{"compound": "Ni2SnCuIn2", "space_group": "P-6m2", "method": "DFT-LDA", "volume [Å³ per atom]": 16.4}
{"compound": "delafossite CuAlO2", "space_group": "R-3m", "system": "+2% uniaxial strain along [1-100]", "method": "HSE06 hybrid DFT", "volume [Å³ per atom]": 10.1, "measured": "unstrained CuAlO2 (R-3m): volume = 10.04 Å³/atom (diffraction)"}
{"compound": "OsAc₂KSe₆", "space_group": "#225", "method": "r2SCAN meta-GGA", "volume [Å³ per atom]": 28.2}
{"compound": "NiAuO₂", "space_group": "#15", "method": "DFT (PBEsol)", "remark": "doubtful", "volume [Å³ per atom]": 11.4}
{"compound": "CaRb₂Br₄", "space_group": "#139", "method": "PET-OMat-S (machine-learned potential)", "volume [Å³ per atom]": 40.7}
{"compound": "BiUTe", "space_group": "#129", "method": "DFT (PBEsol)", "volume [Å³ per atom]": 28.1}
{"compound": "Zn₃HgS₃Te", "space_group": "#160", "method": "DFT (PBEsol)", "volume [Å³ per atom]": 22.6}
{"compound": "CsB₃S₅", "space_group": "#1", "system": "[100] axis strained uniaxially by -3%", "method": "DFT (PBEsol)", "volume [Å³ per atom]": 22.8}
{"compound": "CsCuCoS2", "space_group": "I-4m2", "method": "MACE-MPA-0 (machine-learned potential)", "volume [Å³ per atom]": 21.6}
{"compound": "WNbTa₆C₄N₄", "space_group": "#42", "method": "DFT (PBEsol)", "volume [Å³ per atom]": 10.8}
{"compound": "Ti₆CSe₂", "space_group": "#12", "system": "ε_biax = -3.6% in the (001) plane", "method": "DFT (PBEsol)", "volume [Å³ per atom]": 13.9}
{"compound": "carbon dioxide", "space_group": "#136", "system": "input structure in space group P42/mnm", "method": "rVV10", "volume [Å³ per atom]": 14.0, "measured": "CO2 (Pa-3): volume = 14.82 Å³/atom (150 K, diffraction)"}
{"compound": "AuSr₂LiO₄", "space_group": "#123", "system": "ε_biax = +2% in the (001) plane", "method": "r2SCAN meta-GGA", "volume [Å³ per atom]": 14.4}
{"compound": "neptunium", "space_group": "#229", "method": "r2SCAN meta-GGA", "volume [Å³ per atom]": 17.2, "measured": "Np (Pnma): volume = 19.22 Å³/atom (diffraction)"}
{"compound": "Pb4MgS3Se2", "space_group": "I4mm", "method": "PET-OMat-S (machine-learned potential)", "volume [Å³ per atom]": 26.8}
{"compound": "SnPbS₂", "space_group": "#123", "method": "r²SCAN+SOC", "volume [Å³ per atom]": 25.5}
{"compound": "lithium potassium tungstate", "space_group": "#82", "method": "r2SCAN meta-GGA", "volume [Å³ per atom]": 19.1}
{"compound": "SnPb₄Se₂Te₃", "space_group": "#107", "method": "GFN1-xTB (tight binding)", "volume [Å³ per atom]": 27.5}
{"compound": "NaCl-type tin selenide", "system": "ε_biax = +2.25% in the (111) plane", "method": "DFT (PBEsol)", "volume [Å³ per atom]": 26.8, "measured": "unstrained SnSe (Fm-3m): volume = 27.27 Å³/atom (diffraction)"}
{"compound": "Ba2AsTaO6", "space_group": "Fm-3m", "method": "MACE-MPA-0 (machine-learned potential)", "volume [Å³ per atom]": 14.7}
{"compound": "cadmium tin phosphide", "space_group": "#115", "method": "SevenNet-l3i5 (machine-learned potential)", "volume [Å³ per atom]": 26.3}
{"compound": "GaCdAgTe₂Se", "space_group": "#9", "system": "ε_biax = -3% in the (100) plane", "method": "DFT (PBEsol)", "volume [Å³ per atom]": 28.3}
{"compound": "PtNi₃V₆", "space_group": "#38", "system": "external pressure of 4 GPa", "method": "r2SCAN meta-GGA", "volume [Å³ per atom]": 12.3}
{"compound": "MoSr₃O₆", "space_group": "#14", "system": "ε_biax = -1% in the (100) plane", "method": "r2SCAN meta-GGA", "volume [Å³ per atom]": 14.7}